Calculated properties

- hexagonal Ca2Zn2SiAs in #187: WC (remark: doubtful: it includes the strain energy of another functional's geometry) formation energy -0.56 eV per atom
- orthorhombic PdNi2AgSn2 in #65: MACE-MPA-0 (machine-learned potential) volume 18.4 Å³ per atom
- rhombohedral AgIrS2 in #166: MGGAC electron effective mass 0.38 electron masses
- tetragonal Rb3AuI2 in #139: DD-r2SCANH computed band gap 4.85 eV
- YFeSi2 in C2/m: r2SCAN+rVV10 volume 16.1 Å³ per atom
- orthorhombic BaSi2 in #62: DFT (PBEsol) volume 27.7 Å³ per atom; vs measured: volume 29.03 Å³/atom (diffraction)
- Ca3ZnN2O in P4/mmm: DFT-LDA bulk modulus 109 GPa
- Cu3Pt in Pm-3m: EAM (force field) volume 11.8 Å³ per atom
- ThSi2-type YSi2 in I41/amd, +1.5% biaxial strain in the (001) plane: HISS density of states within about 0.2 eV of the Fermi level 0.330 states/eV per atom
- orthorhombic TiWPtAl3 in #38: r2SCAN meta-GGA lowest optical phonon at the zone centre (negative if imaginary) 113.5 cm⁻¹
- triclinic CaGe2O5, +1% (100) biaxial strain: r2SCAN meta-GGA volume 11.5 Å³ per atom; vs measured: unstrained CaGe2O5 (P-1): volume 11.35 Å³/atom (diffraction)
- monoclinic Cs2Mg2CuAgSe4 in #12: HSE06 hybrid DFT mean distance from Cu to its 2 nearest neighbours 2.279 Å, mean distance from Ag to its 2 nearest neighbours 2.493 Å
- hexagonal LaTlSSe in #187: SevenNet-l3i5 (machine-learned potential) (remark: without LO-TO splitting) highest zone-center phonon 226 cm⁻¹
- monoclinic In3Al3P5Bi in #8: vdW-DF3-opt1 (remark: doubtful: it includes the strain energy of another functional's geometry) formation energy -0.28 eV per atom
- monoclinic BaSr3AsSbBr2 in #6: DFT (PBEsol) transverse speed of sound in a polycrystal 1.779 km/s, elastic Debye temperature 180.2 K
- trigonal WTiC2 in #157: MS0 volume 11.3 Å³ per atom